Y2GaN3 in P3m1 by PBE → harmonic mean of the directional hole effective masses 2.345 m₀, G_VRH 34.55 GPa, Hill-averaged Young's modulus 94.20 GPa, C11 163.8 GPa, C12 96.70 GPa
ReSSe, ultrathin sheet, at the lattice parameters of WSSe by PBE (remark: doubtful) → E_vac − EF 4.3 eV
BiKO2 in R-3m by SevenNet-0 (machine-learned potential) → cell volume per atom 18 Å³/atom; vs measured: BiKO2 (C2/c): volume 18.92 Å³/atom (diffraction)
TaO2F in P4/mmm, +1.5% uniaxial strain along [110], other dimensions held by SCAN → calculated electronic band gap 1.8 eV; vs measured: unstrained TaO2F (Pm-3m): optical gap 4.1 eV (powder, diffuse reflectance)
rhombohedral CrLaO3 by PBE (remark: not the ground state) → net magnetization 0.6 μ_B/atom
Bi4S3Te3, ultrathin sheet, uniaxial strain of +1% in the sheet plane, transverse to the shortest primitive vector by PBEsol → resulting in-plane strain in the transverse direction -0.236 %
PdAuSn8 in C222 by PBEsol → density ρ 8.614 g/cm3, average distance from each atom to its closest neighbor 2.794 Å, lattice parameter a 6.461 Å, b 11.51 Å, unit-cell parameter c 6.499 Å, average Pd-site bond length (8 nearest neighbors) 2.788 Å
InPS4 in I-4, (001) biaxial strain, ε∥ = +2%, ε⊥ = 0 by PBE0@PBE → calculated electronic band gap 4.1 eV; vs measured: unstrained InPS4 (I-4): band gap 3.44 eV
Ta2Nb3V2C7 in R3m by LDA (remark: doubtful: it includes the strain energy of another functional's geometry) → formation energy from the elements -0.6 eV/atom
Ga2PSb in R3m, under 8 GPa pressure by LDA → lowest ω_opt(Γ) (< 0 if imaginary) 40.67 cm-1
K2ClF in P4/mmm by PBE → me* 0.51 m₀
GaSbSeTe2, ultrathin sheet by MACE-MPA-0 (machine-learned potential) → lowest ω_opt(Γ) (< 0 if imaginary) -36.04 cm-1
AlGe2TaO6 in Fm-3m, at 7.5 GPa by r²SCAN+rVV10 → calculated min. direct gap 2.338 eV
Ba2ZrNbO6 in P4/mmm, -0.8% biaxial strain in the (100) plane by PBEsol → cell volume per atom 14 Å³/atom
LiF by SCAN → incompressibility 80 GPa; vs measured: bulk modulus 65 GPa
Ge5C7 in P3m1 by GFN1-xTB (tight binding) (remark: without LO-TO splitting) → highest-frequency Γ mode without LO–TO splitting 1161 cm-1
CaPbS2 in P4/mmm, on the lattice of CaPbSe2 by HSE06@PBE → calculated min. direct gap 1.539 eV
10H-SiC in P3m1, +1.2% axial strain in the [1-100] direction by r²SCAN → cell volume per atom 10 Å³/atom; vs measured: unstrained SiC (P3m1): volume 10.34 Å³/atom (diffraction)
Ga3Fe in P42/mnm, (001) biaxial strain, ε∥ = +2.4%, ε⊥ = 0 by LDA → me* 1.13 m₀
BP, ultrathin sheet by PBEsol → conduction band minimum below the vacuum level 4.3 eV
Cu3ZnO4 in P4mm by r²SCAN+D3(BJ) → calculated electronic band gap 0.0 eV
Sn6Fe6Sc in P6/mmm by SevenNet-0 (machine-learned potential) → cell volume per atom 17 Å³/atom
TlScS2 in P63/mmc, (10-10)-plane biaxial strain: -1% by PET-OMAD-S (machine-learned potential) → total energy per atom referenced to zero strain 1.610 meV/atom, mean in-plane normal stress in the tension-positive convention -1.162 GPa
Al4CuRh in I422, -2% axial strain in the [110] direction by PBE → average transverse strain 0.670 %